* HgCd4Te5 (space group I-4): GGA-PBEsol length of lattice vector a 10.27 Å, unit-cell parameter c 6.492 Å, theoretical density 6.252 g/cm3, average nearest-neighbor distance 2.810 Å
* Ga3PSb2 (space group C2221): GGA-PBE formation energy -0.21 eV per atom
* LuYLa2O6 (space group Pm): GGA-PBE V/N 15.0 Å³ per atom
* BaEuNi4P4 (space group C2/m), +1.2% biaxial strain in the (100) plane: GGA-PBEsol (remark: doubtful) density of states N(E) averaged over approximately EF ± 0.2 eV 0.866 states/eV per atom, spin polarisation of the electronic states near the Fermi level 18.18 %
* α′-Ag3In (space group Pm-3m): r²SCAN V/N 18.4 Å³ per atom [observed: volume = 17.79 Å³/atom (diffraction)]
* CdCu (space group Pm-3m), +1% equibiaxial strain in (001): r²SCAN lowest q = 0 optical phonon frequency ν_opt (minus sign if imaginary) 158.1 cm^-1
* alpha-cristobalite silica, +1.12% [110]/[001] shear strain: GGA-PBEsol average nearest-neighbor distance 1.620 Å, minimum first-shell distance around Si 1.619 Å, longest Si–X distance (X = first-shell neighbor) 1.622 Å
* CdZnS2 (space group P3m1): GGA-PBEsol calculated VBM–CBM gap 1.30 eV